DFT results

| Compound | Symmetry | Case | Functional | Calculated bandgap [eV] | measured |
|---|---|---|---|---|---|
| zavaritskite (BiOF) | P4/nmm | - | HSE06 | 3.8 | band gap 3.64 eV (optical gap) |
| cubic arsenic trifluoride | P2$_1$3, #198 | non-spin-polarized | r2SCAN+rVV10 | 6.3 | - |